Computed values

* Nb4N5 (niobium nitride) (No. 87): PW91 density of states N(E) averaged over approximately EF ± 0.4 eV 0.234 states/eV per atom
* TiO2-B(100) surface, 17.3 Å film: SevenNet-l3i5 (machine-learned potential) surface energy 0.73 J m-2 [measured: TiO2 (rutile, P42/mnm): mean surface energy = 2.2 J/m² (calorimetry)]
* FeB-type TiSi(100) surface (No. 62), 6.5 Å film: PBE surface energy 2.28 J m-2
* HfCu intermetallic (No. 221): PBEsol+SOC density of states N(E) averaged over approximately EF ± 0.2 eV 1.449 states/eV per atom, average Fermi velocity 2.596 10⁵ m/s
* zinc-blende Sn0.5Ge0.5: PET-OMAD-S (machine-learned potential) Debye temperature (elastic) 230.0 K
* Rb2SbCl6(111) surface (No. 225), 11.7 Å film: r2SCAN surface energy 0.08 J m-2
* RuCoSi2 (ruthenium cobalt silicide) (No. 123), (110) surface plane, 6.2 Å film: PBE work function 4.86 eV
* FeAl2B6 (iron aluminum boride) (No. 166), Ge_Al defect, 25% Ge: PBE cell parameter a 5.198 angstrom, cell length c 9.779 angstrom, average bond length at the dopant site (12 nearest neighbors) 2.434 angstrom, volume change per atom 3.317 %
* purple plague (AuAl2) (No. 225), Pt_Au defect, 1 in 8: LDA (VWN) density of states N(E) averaged over approximately EF ± 0.4 eV 0.318 states/eV per atom
* Ta3CN2(010) surface (No. 38), 13.7 Å film: PBEsol surface energy 3.48 J m-2
* AlGaB4N6 (No. 8), Zn_Al defect, 1 in 6: MACE-MPA-0 (machine-learned potential) substitutional energy 2.61 eV
* TaSi2 (tantalum silicide), film, in (0001) orientation,, about 9 Å thick, with Sn for the outermost Si: optB86b-vdW density of states N(E) averaged over approximately EF ± 0.2 eV 0.671 states/eV per atom
* CoAgCuIn intermetallic (No. 156): PBEsol volume per atom 16.3 Å3/atom
* CoNiSi4 (cobalt nickel silicide) (No. 166): LDA density of states N(E) averaged over approximately EF ± 0.2 eV 0.171 states/eV per atom
* Hf2ZrSe6 (C2/m), sheet, 2 layers: HSE06@PBE calculated band gap Eg 1.14 eV
* cubic CdSe (No. 216): PBEsol volume per atom 28.2 Å3/atom [measured: CdSe (P63mc): volume = 28.05 Å³/atom (diffraction)]
* delta-GaSe, 2D form, 4 layers: rev-vdW-DF2 electron affinity χ 4.45 eV [measured: GaSe (phase not stated): electron affinity = 3.35 eV]
* Ti2ZrCN2 (I4mm), S substituting for N (next to 2 Ti and 4 Zr), 1 in 10: r2SCAN (remark: doubtful) substitutional energy 3.20 eV
* ordered PbS0.5Se0.5 (No. 99): r2SCAN E_form -0.68 eV atom⁻¹
* Mo4Se3STe4, sheet: HSE06 (remark: doubtful) ionisation energy 6.06 eV
* Cd3S2Se (No. 156), Te_Se defect (site 2 of 2), 1 in 6: PBEsol cell parameter a 4.203 angstrom, cell length c 20.57 angstrom, average bond length at the dopant site (4 nearest neighbors) 2.762 angstrom, volume change per atom 1.173 %
* GeSe2 (No. 164), 2D form, 4 layers: r2SCAN+D3(BJ) electron affinity χ 5.78 eV
* CuNiS2 (copper nickel sulfide) (No. 156): PBEsol density of states N(E) averaged over approximately EF ± 0.4 eV 0.512 states/eV per atom
* NiAl intermetallic (No. 59), (001) surface plane, 15.3 Å film: PW91 density of states N(E) averaged over approximately EF ± 0.2 eV 0.580 states/eV per atom
* MgAlB4 (magnesium aluminum boride) (No. 71), neutral Va_Mg defect, 24-atom cell, from the pure elements: rev-vdW-DF2 ΔEf 2.04 eV
* InAlMg2P2O10 (No. 4), neutral Va_O defect (site 5 of 10), 32-atom cell, from the pure elements: SevenNet-0 (machine-learned potential) ΔEf 5.44 eV
* CdTeMoO6 (No. 113), 2D form, 2 layers: HSE06@PBE electron affinity χ 4.44 eV
* MnSbS2Br (No. 12): PBEsol max. atomic spin moment ms 4.313 Bohr magnetons
* B4 MgSe(10-10) surface, 11.0 Å film: RPBE+D3 ionisation energy 6.27 eV
* NbBiS2Se2 (No. 6), 2D form, 2 layers: HSE06 calculated minimum direct band gap 0.667 eV
* Si-II(110) surface, 21.9 Å film: PET-OMat-S (machine-learned potential) surface energy 1.08 J m-2 [measured: Si (Fd-3m): surface energy = 1.81 J/m² (single crystal, (110) face, double cantilever beam)]
* Zn2CdHg3Te6 (zinc cadmium mercury telluride) (No. 8): MACE-MPA-0 (machine-learned potential) K0 37 GPa